Q: What does DFT (LDA) give for Sr2CuO3 (space group Immm) (+1% biaxial strain in the (010) plane)?
A: The volume is 14 Å^3/atom.
Measurements on unstrained Sr2CuO3 (Immm) find a volume of 14.54 Å³/atom (diffraction).

Task: estimate the DFT (LDA) result for tetragonal Bi2InTl (space group I-42d).
Answer: volume 38 Å^3/atom

Task: estimate the DFT (LDA) result for trigonal Mo3S3Se2Te (space group P3m1) (under uniaxial strain of +1.6% in the [1-100] direction).
Answer: volume 19 Å^3/atom

Task: estimate the DFT-r2SCAN result for Ba2NaIn (space group Fm-3m).
Answer: volume 42 Å^3/atom

Q: What does DFT-PBEsol give for monoclinic CaO4Ru2S2 (space group C2) (remark: doubtful)?
A: The volume is 15 Å^3/atom.

Task: estimate the DFT-HSE06 result for Zn2Sn2SSe2Te (space group Pmm2).
Answer: volume 24 Å^3/atom

Task: estimate the PET-MAD-S 1.6 (machine-learned potential) result for HfTiGeSi3 (space group C2).
Answer: volume 15 Å^3/atom

Task: estimate the PET-OMAD-S (machine-learned potential) result for monoclinic AlInN4Sc2 (space group P2/m).
Answer: volume 11 Å^3/atom

Task: estimate the r2SCAN-L result for tetragonal Au4V (space group I4/mmm) ((001) biaxial strain, ε = +1.5%).
Answer: volume 17 Å^3/atom

Q: What does N12-SX give for Mg2AlNbO6 (space group Fm-3m)?
A: The volume is 11 Å^3/atom.

Task: estimate the DFT-r2SCAN result for D022 TaPt3 (space group I4/mmm).
Answer: volume 16 Å^3/atom
Measurements on TaPt3 (Pmmn) find a volume of 15.39 Å³/atom (diffraction).

Q: What does r2SCAN+rVV10 give for orthorhombic TiVW2 (space group Cmmm)?
A: The volume is 15 Å^3/atom.